DFT results

| Formula | Symmetry | System | Method | Remark | Result | experimental value |
|---|---|---|---|---|---|---|
| D023 ZrAl3 | I4/mmm | at 2.5 GPa | r²SCAN | - | volume per atom 16.8 A^3/atom | ZrAl3 (I4/mmm) at ambient pressure: volume = 17.26 Å³/atom (diffraction) |
| MoS8W3 | P-6m2, hexagonal | +3.6% [0001]/[11-20] shear strain | rVV10 | - | mean distance to the closest neighbouring atom 2.437 Å; shortest Mo–X distance (X in the first shell) 2.433 Å; longest Mo–X distance (X = first-shell neighbor) 2.436 Å | - |
| AlNbO4 | Cmmm | - | PBE | - | bulk modulus 202 GPa | - |
| GaS2Se2Ta | Pm, monoclinic | - | PBE+D3(BJ) | - | formation energy per atom -0.71 eV per atom | - |
| As2Cl2MoTa | Cm, monoclinic | uniaxially strained by +2.4% along [001] | PBE+D3(BJ) | - | longest Cl–X distance (X = first-shell neighbor) 2.496 Å; mean strain normal to the load axis 0.365 % | - |
| O4SiSn | P2, monoclinic | - | MACE-MPA-0 (machine-learned potential) | - | formation energy per atom -2.22 eV per atom | - |
| MgO | - | freestanding sheet | HSE06 | - | ionization potential 5.99 eV | - |
| Mo4S5SeTe2 | P3m1 | at 3 GPa | PBE+D3(BJ) | doubtful | density of states within about 0.4 eV of the Fermi energy 0.116 states/eV per atom | - |
| Ga9In2N12Y | P1, triclinic | +1.5% isotropic strain within the (010) plane | MACE-MPA-0 (machine-learned potential) | - | volume per atom 13.0 A^3/atom | - |
| AlInP2 | P-4m2, tetragonal | uniaxial ε_[110] = +1%, ε⊥ = 0 | GFN1-xTB (tight binding) | - | E_strain 0.724 meV/atom; tension-positive uniaxial stress 0.976 GPa | - |
| Co2Cu4PdPt | P4mm, tetragonal | - | SevenNet-0 (machine-learned potential) | - | bulk modulus 151 GPa | - |
| KFeGe3O8 | P-1 | - | PBE+U | - | formation energy per atom -2.07 eV per atom | - |